Calculated properties

vanadium(III) oxyfluoride (VOF) in No. 84, temperature: 300 by Boltzmann equation in PET-OMat, on a structure that the potential relaxed and DFT didn't → directionally averaged lattice contribution to the thermal conductivity at 300 K (MLFF + BTE) 12.86 W/m·K, largest principal value of the lattice thermal conductivity tensor at 300 K (machine learning interatomic potential, phonon BTE) 20.95 W/m·K, phonon thermal conductivity κ_ph in the direction where it is lowest, from the Boltzmann equation with an ML potential at 300 K 8.82 W/m·K, ratio of κ_L along the most conductive direction to that along the least conductive at 300 K (Boltzmann transport, ML interatomic potential) 2.38, isotopically pure mean κ_L at 300 K (MLIP, BTE) 12.86 W/m·K, avg. phonon linewidth/frequency (300 K, BTE, ML potential) 1.40 %
MgHfH4 in R-3m, spin-orbit: if heavy by the Boltzmann equation for a metal (r2SCAN, scaled by Ziman's formula, with PBEsol's spin-orbit correction) → ρ_ph(77 K) from Ziman's formula (r2SCAN, with any SOC correction) 2.68 μΩ-cm
LaYAl₂O₆ in No. 26 by HSE06 → magnetic moment 0.0 μB per atom
cobalt mononitride (CoN) in No. 216 by r2SCAN → largest site-resolved magnetic moment 1.12 μB, saturation magnetic polarisation J_s 0.00 T, magnitude of the spin polarisation P at the Fermi energy 0.00 %, energy by which FM order is favored over the best competing order -37 meV per magnetic atom
Zr₃CuAu₅ in No. 107, (110) face by r2SCAN → WF 4.3 eV
cesium iodate (CsIO₃) in No. 108 by r2SCAN → calculated band gap 3.5 eV; vs lab value: CsIO3 (R3m): band gap = 4.2 eV (powder)
LiAg₂Sb in No. 194 by r2SCAN → Fermi velocity (RMS average) 4.78 10⁵ m/s, a-axis plasma frequency 1.90 eV, plasma frequency for light polarized along b 1.90 eV, plasma frequency ω_p along c 3.22 eV
V₇Fe₁₇Ga₄Al₄ in No. 107 by r2SCAN → volume 12 Å3/atom